crystal; symmetry; system; method; computed band gap [eV]; lab value
WAu₇; Fm-3m, cubic; -; DFT-LDA; 0.00; -
La2Pd4Sn3Si; P-4m2; -; r²SCAN; 0.00; -
Cs5AuO2Se; P4/mmm; -; DFT-LDA; 1.13; -
C₂₀H₂₀F₆O₄PS₁₂; P-1, triclinic; +0.75% [010] uniaxial strain; rVV10; 0.00; -
Mn₂GeCl₆; P-31m, trigonal; -; TASK; 4.30; -
ZnZrF6; P-31c; -; WC; 5.87; -
SnGe₄S₃Te₂; R3m, rhombohedral; +0.8% biaxial strain parallel to (0001); HSE; 0.73; -
TiNbMo₁₄; Cmmm, orthorhombic; -; optPBE-vdW; 0.00; -
Au4Cu3In; I4/mmm; +0.8% uniaxial strain along [100]; r²SCAN; 0.00; -
C₄N₅S₃; P-1, triclinic; +2% biaxial strain parallel to (100); HSE06+D3(BJ); 0.00; -
MgCu₂SnSe₄; I-4, tetragonal; -; GGA-PBEsol; 0.00; -
Sn₃O₄; P2₁/c, monoclinic; +3% biaxial strain parallel to (100); vdW-DF-cx; 1.91; Sn3O4 (P21/c): band gap 2.61 eV (nanostructure, diffuse reflectance)
Sc2FeRu3C2P2; Cm; +1.6% biaxial strain in the (100) plane; vdW-DF2; 0.00; -
La₂Pd₃PtAgGa₃; Cm, monoclinic; -; HSE; 0.00; -
Zr₂AuNiCu₂In₂; P-4m2, tetragonal; -; HSE12s+SOC; 0.00; -
Y2BiC2; I4/mmm; -; HSE; 0.00; -
Ir₂NiCu₂Al₅; Cm, monoclinic; under biaxial strain of +3% in the (010) plane, other dimensions fixed; HSE12s; 0.00; -
Hg2NBr; P63/mmc; -; HSE; 2.06; -
CsGaCl₃; Pm-3m, cubic; initial space group: Pm-3m; GGA-PBEsol; 0.00; -
Ni3GeSe4; Fmm2; -; HSE; 0.00; -
Mg₂LaTaO₆; R-3, rhombohedral; under 10 GPa pressure; DFT-LDA; 4.29; -
Ti₂Ag₃; I4/mmm, tetragonal; under 5 GPa pressure; rMS-RPBEl; 0.00; -
LuTa₃O₉; Pnma, orthorhombic; -; r²SCAN; 3.23; -
hcp Cu; -; +4.5% biaxial strain parallel to (0001); WC; 0.00; unstrained Cu (Fm-3m): band gap 0 eV (a metal, no gap)